Computed values

Task: estimate the N12 result for VMnIrCo (Pmmm).
Answer: total magnetic moment per atom 0.30 μB/atom

Task: estimate the PBEsol result for Mn₂Ni₂PdCu (I4mm, no. 107).
Answer: total magnetic moment per atom 1.45 μB/atom

Task: estimate the r2SCAN result for HfVCr₂N₂ (Amm2, no. 38) (cell parameters taken from HfVMo₂N₂) (remark: doubtful).
Answer: total magnetic moment per atom 0.64 μB/atom

Task: estimate the PBEsol result for TiFe6Ge4Si2 (P6/mmm) (+3% uniaxial strain along [1-100], other dimensions held) (remark: doubtful).
Answer: total magnetic moment per atom 0.00 μB/atom

Q: What does PBEsol+SOC give for Mn₆InGa₃Al₂ (Cm, no. 8)?
A: The total magnetic moment per atom is 1.21 μB/atom.

Task: estimate the LDA result for FeTeCl7 (P1).
Answer: total magnetic moment per atom 0.56 μB/atom

Q: What does r2SCAN give for HfFe₃PtNi (Pmm2, no. 25) (at 2.5 GPa)?
A: The total magnetic moment per atom is 1.40 μB/atom.

Q: What does HSE12s give for CrCoPt₂ (P4/mmm, no. 123) ((001) plane strained biaxially by +4.5%) (remark: doubtful: it relaxed to a cell whose proportions differ from the given one's by over 8%)?
A: The total magnetic moment per atom is 1.72 μB/atom.

Q: What does PBEsol+SOC give for SmAuO2 (R-3m)?
A: The total magnetic moment per atom is 1.24 μB/atom.

Task: estimate the OFR2 result for Y₃TiCo₈ (R3m, no. 160) (remark: doubtful).
Answer: total magnetic moment per atom 0.57 μB/atom

Q: What does HISS give for CoCuAuNi₂ (P4mm, no. 99) ((001) plane strained biaxially by -0.8%)?
A: The total magnetic moment per atom is 0.73 μB/atom.

Q: What does r²SCAN+D3(BJ) give for Hf2VS2Se4 (Cm)?
A: The total magnetic moment per atom is 0.13 μB/atom.

Q: What does HISS give for PtMn (P4/mmm, no. 123) (+1.5% uniaxial deformation along [100])?
A: The total magnetic moment per atom is 0.00 μB/atom.

Q: What does HSE06 give for rhombohedral BiFeO3 (R3c) (+1.8% shear strain between [0001] and [11-20])?
A: The total magnetic moment per atom is 0.00 μB/atom.
In the lab, BiFeO3 (perovskite) shows a saturation moment per atom of 0.01 μB (in a saturating field, 5 K, weak ferromagnetism of canted antiferromagnet, epitaxial film, SQUID magnetometry).

Task: estimate the r2SCAN result for Co₅In₂Ni (R3m, no. 160) ((101̄0) plane strained biaxially by -2%).
Answer: total magnetic moment per atom 1.22 μB/atom

Task: estimate the vdW-DF result for CoPd (Pmma, no. 51) (+3% biaxial (001) strain at constant perpendicular cell length).
Answer: total magnetic moment per atom 1.11 μB/atom
In the lab, unstrained CoPd (alloy, Fm-3m) shows a saturation moment per atom of 1.165 μB (magnetic induction).